Ca4ScFe (space group Pnma) by PBE -> volume 31.9 Å³ per atom
Ga2AlAs3 (space group Imm2) by PBE -> volume 23.9 Å³ per atom
Ge₂HfSnO₆ (space group #123) by PBE -> volume 13.6 Å³ per atom
Ru3Al (space group Fm-3m), at 12 GPa by MACE-MPA-0 (machine-learned potential) -> volume 13.4 Å³ per atom
zinc indium oxide Zn₂In₂O₅ (space group #194), biaxially strained by +2% in the (0001) plane by MACE-MPA-0 (machine-learned potential) -> volume 13.8 Å³ per atom
β-Si3N4 (space group P63/m) by PET-MAD-S 1.6 (machine-learned potential) -> volume 10.4 Å³ per atom [experiment: volume 10.39 Å³/atom (150 K, diffraction)]
wurtzite ZnSe (space group #186), initial structure: wurtzite by Stillinger-Weber (force field) -> volume 22.8 Å³ per atom [experiment: volume 22.39 Å³/atom (diffraction)]
yttrium scandium indium nitride Y₆ScInN₈ (space group #12), ε_[001] = +1.2%, uniaxial by PET-MAD-S 1.6 (machine-learned potential) -> volume 14.1 Å³ per atom
strontium lead zirconium oxide SrPbZr₂O₆ (space group #25) by PBEsol -> volume 14.3 Å³ per atom
Si by SCC-DFTB (tight binding) -> volume 20.3 Å³ per atom [experiment: volume 20.02 Å³/atom (298 K, diffraction)]
SiGe (space group P3m1), +1.2% uniaxial strain along [11-20] by PBEsol -> volume 21.6 Å³ per atom
ScIn₂BN₄ (space group #12) by r2SCAN -> volume 11.0 Å³ per atom
alpha′-Ag3In (space group Pm-3m) by PBEsol -> volume 17.7 Å³ per atom [experiment: volume 17.79 Å³/atom (diffraction)]
Co-Cu-Al compound CoCuAl (space group #216) by PBEsol -> volume 13.6 Å³ per atom
Er-Ni-Bi compound Er₅Ni₂Bi (space group #140) by PBE -> volume 24.3 Å³ per atom
niobium molybdenum rhenium sulfide NbMo₂ReS₈ (space group #44) by PBE+D3(BJ) -> volume 17.4 Å³ per atom